compound, space group, case, method, result, expt.
Ga₇InSe₇Te, P3m1, "Sb-on-Se substitution (Sb_Se) (site 3 of 7), 1 out of 21", r²SCAN+D3(BJ), lattice constant a 3.856 Å; lattice constant c 32.20 Å; mean distance from the doped site to its 3 nearest neighbours 2.581 Å; change in volume per atom 0.376 %, -
SrCa2Cu2, P4/mbm, "Hf substituting for Sr, 1 in 6", r2SCAN meta-GGA, lattice constant a 7.720 Å; lattice constant c 4.503 Å; mean distance from the doped site to its 4 nearest neighbours 2.819 Å; change in volume per atom -4.013 %, -
BaH₂O₄Sn₂, P2₁/m, "Pb-on-Ba substitution (Pb_Ba), 1 out of 4", r2SCAN meta-GGA, lattice constant a 7.239 Å; lattice constant b 5.740 Å; lattice constant c 7.589 Å; mean distance from the doped site to its 5 nearest neighbours 2.578 Å; change in volume per atom -1.160 %, -
SSe₃TaW, P3m1, -, r²SCAN+D3(BJ), lattice constant a 3.341 Å; lattice constant c 25.61 Å, -
As₆Mn₄S₃, R3m, "P-on-As substitution (P_As) (site 2 of 4), 1 out of 12", r2SCAN meta-GGA, lattice constant a 6.721 Å; lattice constant c 16.56 Å; mean distance from the doped site to its 4 nearest neighbours 2.336 Å; change in volume per atom -1.550 %, -
MoTa₃W₁₂, C2/m, "Zr-on-W substitution (Zr_W) (site 5 of 6), 1 out of 36", r2SCAN meta-GGA, lattice constant a 7.809 Å; lattice constant b 4.512 Å; lattice constant c 15.01 Å; mean distance from the doped site to its 8 nearest neighbours 2.817 Å; change in volume per atom 0.565 %, -
Ba₄P₂Pd, I-42d, "Ir-on-Pd substitution (Ir_Pd), 1 out of 4", r2SCAN meta-GGA, lattice constant a 9.751 Å; lattice constant c 9.765 Å; mean distance from the doped site to its 8 nearest neighbours 3.316 Å; change in volume per atom -1.274 %, -
Ag₂Sr₃, R-3, -, r2SCAN meta-GGA, lattice constant a 10.01 Å; lattice constant c 18.57 Å, "a = 9.962, c = 18.61 Å (diffraction)"
MgSnYb, P31m, -, r2SCAN meta-GGA, lattice constant a 7.588 Å; lattice constant c 4.663 Å, -
La₄SbSe₃, Pmmm, -, r2SCAN meta-GGA, lattice constant a 4.407 Å; lattice constant b 6.236 Å; lattice constant c 8.800 Å, -
AlCoIrTa, R3m, "Zn-on-Al substitution (Zn_Al), 1 out of 8", r2SCAN meta-GGA, lattice constant a 4.323 Å; lattice constant c 10.60 Å; mean distance from the doped site to its 8 nearest neighbours 2.669 Å; change in volume per atom -0.105 %, -
CdMg₂Se₄Zn, P3m1, "Al-on-Cd substitution (Al_Cd), 1 out of 4", r2SCAN meta-GGA, lattice constant a 4.192 Å; lattice constant c 13.66 Å; mean distance from the doped site to its 4 nearest neighbours 2.435 Å; change in volume per atom -0.200 %, -
Rh2NiAl4, R-3m, -, r2SCAN meta-GGA, lattice constant a 4.139 Å; lattice constant c 20.03 Å; density 6.244 g/cm³; mean distance to the nearest neighbour 2.497 Å; shortest distance between two atoms 2.459 Å, -
Heusler Co₂GaMn, Fm-3m, "W-on-Mn substitution (W_Mn), 1 out of 8", GGA-PBEsol, lattice constant a 5.664 Å; mean distance from the doped site to its 8 nearest neighbours 2.448 Å; change in volume per atom 1.643 %, -
Mo₇Ni, Im-3m, -, GGA-PBEsol, lattice constant a 6.185 Å, -
AsBa₄, R-3m, "La-on-Ba substitution (La_Ba) (12-fold site), 1 out of 28", r2SCAN meta-GGA, lattice constant a 9.256 Å; lattice constant c 11.33 Å; mean distance from the doped site to its 12 nearest neighbours 4.520 Å; change in volume per atom -0.970 %, -